Simulation summary

PW91 predicts that HfBaSiCl in R3m, #160 has a DOS near EF (about ±0.2 eV) of 0.536 states/eV per atom and a Fermi velocity averaged over the Fermi surface of 3.987 10⁵ m/s. PBEsol0 predicts that Pb3ZrTi2O9 in Cm has a theoretical smallest valence-to-conduction band gap at the same k-point of 4.562 eV. GGA-PBE gives AlInN2 in P3m1, #156 (P3m1-ordered, unlike-pair fraction 50%) an energy relative to the P3m1 ordering with 25% unlike pairs of -0.910 meV atom⁻¹. LDA (VWN) predicts that GeBi2Te4 in R-3m, #166 (at 8 gigapascals) has a theoretical smallest valence-to-conduction band gap at the same k-point of 0.317 eV. In experiments on GeBi2Te4 (R-3m) at ambient pressure, the band gap is 0.2 eV. GGA-PBEsol predicts that Na2Sb4O11 in R-3c, #167 has a theoretical smallest valence-to-conduction band gap at the same k-point of 0.911 eV. mBJ gives KNbO3 in Pm-3m (remark: doubtful) a direction-averaged hole mass mh (harmonic mean) of 1.764 mₑ. DFT-LDA predicts that MoTaS2Se2 in P3m1, #156 has a DOS near EF (about ±0.2 eV) of 0.437 states/eV per atom. DFT-LDA predicts that Ni5Pt in Pmmm, #47 (under uniaxial strain of -3% in the [001] direction) has a DOS near EF (about ±0.2 eV) of 1.726 states/eV per atom, a spin polarization near EF of -71.40 % and a maximum site-projected spin moment of 0.687 μ_B. GGA-PBE gives Pd3TaTi2Ge3 in Amm2, #38 ((100) biaxial strain, ε = +1.5%) a volume per atom of 16.1 Å³/atom. GGA-PBEsol gives Al3InMg2O8 in Cm, #8 ((100) biaxial strain, ε = -0.8%) a direction-averaged hole mass mh (harmonic mean) of 3.594 mₑ, an elastic strain energy of 1.599 meV atom⁻¹ and an average in-plane normal stress (+ tensile, − compressive) of -2.835 GPa. GGA-PBE gives AuInO in Cmme, #67 ((100) biaxial strain, ε = -3%) a theoretical E_gap of 0.00 eV. GGA-PBEsol gives Ti10CuSn6 in P-31m (+1.5% shear strain between [1-100] and [11-20]) an average nearest-neighbor distance of 2.649 angstrom, a minimum first-shell coordination distance d_min of Sn of 2.732 angstrom and a maximum first-shell bond length around tin of 3.405 angstrom. rSCAN gives HfZr3O8 in Amm2 (-0.5% biaxial strain in the (010) plane) an electron effective mass of 0.87 mₑ. GGA-PBEsol predicts that Hg3Sb in Pmm2, #25 (constrained to the Ag3Sb lattice) (remark: without LO-TO splitting) has a maximum zone-center phonon frequency (no LO-TO splitting) of 177 cm⁻¹. DFT-LDA predicts that TiZrSi2 in Cmmm, #65 has a heat of formation of -0.61 eV/atom. r2SCAN+D3(BJ) gives AlGa2Sc3N6 in Cm, #8 (at 16 gigapascals) a direction-averaged hole mass mh (harmonic mean) of 0.590 mₑ. GGA-PBEsol gives CuZn3Sn2 in Pmm2 (+1% biaxial strain in the (100) plane) a volume per atom of 18.9 Å³/atom. PET-MAD-S 1.6 (machine-learned potential) predicts that CuLi2As in Fm-3m, #225 (constrained to the Li2CuSb lattice) has an elastic stiffness coefficient c11 of 7.26 GPa, an elastic stiffness coefficient c12 of 37.41 GPa and an elastic stiffness coefficient c44 of 42.05 GPa. DFT-LDA predicts that Hf2SSe2Te in Cm (+2.4% uniaxial strain along [001], other dimensions held) (remark: doubtful) has a DOS near EF (about ±0.4 eV) of 0.151 states/eV per atom. GGA-PBE gives ZrWSe5 in I4mm (at 3 GPa) a volume strain εV of -9.031 %. HSE06 hybrid DFT predicts that SnGeSi2O8 in Immm, #71 (applied [001]–[100] shear of +3%) has a theoretical smallest valence-to-conduction band gap at the same k-point of 4.409 eV. PET-OMAD-S (machine-learned potential) gives Ta5Hf2N7 in C2/m, #12 a Voigt–Reuss–Hill shear modulus of 125.0 GPa and an E_VRH of 327.8 GPa. PET-OMAD-S (machine-learned potential) predicts that AlIn2BN4 in Cm, #8 has a volume per atom of 11.5 Å³/atom. GW (G0W0@PBE) predicts that NaCl-type SrTe has a theoretical E_gap of 2.83 eV. Experiment gives SrTe (Fm-3m) a smallest direct gap of 3.6 eV (optical spectroscopy). GGA-PBE gives ZnMg3O4 in P2_1/m, #11 a d_min(Zn–any atom) of 2.161 angstrom. rSCAN predicts that spinel V2LiO4 ((001) biaxial strain, ε = +1.5%) has a net spin moment of 0.43 μB per atom. PBE+D3(BJ) predicts that 1T-HfS2 (under uniaxial strain of -1% in the [1-100] direction) has a volume per atom of 21.5 Å³/atom. GGA-PBEsol gives LaCrGe3 in P63/mmc (+1.5% biaxial strain in the (10-10) plane) a volume per atom of 18.8 Å³/atom. As measured, unstrained LaCrGe3 (P63/mmc) has a volume of 19.20 Å³/atom (295 K, diffraction). GGA-PBEsol predicts that Zn3Cd3STe5 in Cm, #8 ((001) biaxial strain, ε = -1.5%) has a maximum first-shell bond length around sulfur of 2.540 angstrom and an εzz (z normal to the (001) plane) of 1.053 %. r2SCAN meta-GGA gives CdMg3O4 in P-4m2 a heat of formation of -2.45 eV/atom. MACE-MPA-0 (machine-learned potential) gives ZrMnO3 in R3c, #161 a wavenumber of the lowest-lying optical phonon at the Brillouin zone centre (negative if imaginary) of 115.2 cm⁻¹. GGA-PBE gives Nb2PAs in P-6m2, #187 (constrained to the Cr2PAs lattice) an average nearest-neighbor distance of 2.452 angstrom and an average distance from the Nb site to its 8 nearest neighbors of 2.543 angstrom.